Simulation summary

compound; symmetry; method; remark; result; measured
Cu3TaTe4; P-43m; PBE; -; enthalpy of formation -0.26 eV atom⁻¹; -
Cd2SnSe4; #82; r²SCAN+rVV10; -; "DOS effective mass of electrons m_de 0.14 mₑ; electron effective mass in the lightest direction 0.14 mₑ; electron effective mass in the heaviest direction 0.16 mₑ; energy of the next band above the CBM at the same k-point, relative to the CBM 1.79 eV; density of states effective mass of holes m_dh 1.68 mₑ; m_h* along the lightest direction 0.64 mₑ"; -
Hf3Ir3GeSi2; #189; r²SCAN with the coupling to phonons; -; Sommerfeld constant γ from r2SCAN 13.59 mJ/(mol K²); -
La2CoFeO6; #12; r²SCAN+U; -; "D_calc 7.01 g cm⁻³; decomposition energy ΔE_d (compound minus competing phases) -6 meV atom⁻¹"; -
Ba2O(O2); #99; r2SCAN; without LO-TO splitting; top zone-centre optical mode 922 cm-1; -
Ni3CdBiS2; R-3m; PBEsol; -; net magnetization 0.00 μB/atom; -
eta-Hf3N2; R-3m; r2SCAN; -; enthalpy of formation -1.61 eV atom⁻¹; -
LiRhSn4; #140; r2SCAN; -; "D_calc 7.73 g cm⁻³; decomposition energy ΔE_d (compound minus competing phases) -9 meV atom⁻¹; cohesive energy E_c 3.67 eV atom⁻¹; Fermi-level density of states 0.21 per eV per atom"; -
KBe2Br3Cl2; #5; PBEsol, of the electrons alone; -; "index of refraction 1.730; birefringence magnitude 0.019"; -
SrSnO3; #74; HSE06; -; theoretical E_gap 3.47 eV; SrSnO3 (Pnma): band gap = 3.9 eV (powder, 295 K, UV-Vis-NIR reflectance)
K2SnSe3; #14; r²SCAN+rVV10; -; theoretical smallest direct band-gap energy E_g,dir 2.00 eV; -
monoclinic KClO3; -; HSE06; -; "theoretical smallest direct band-gap energy E_g,dir 7.36 eV; D_calc 2.24 g cm⁻³; decomposition energy ΔE_d (compound minus competing phases) 145 meV atom⁻¹"; band gap = 8.0 eV (reflection and photoemission yield spectra), density = 2.32 g/cm³ (monoclinic)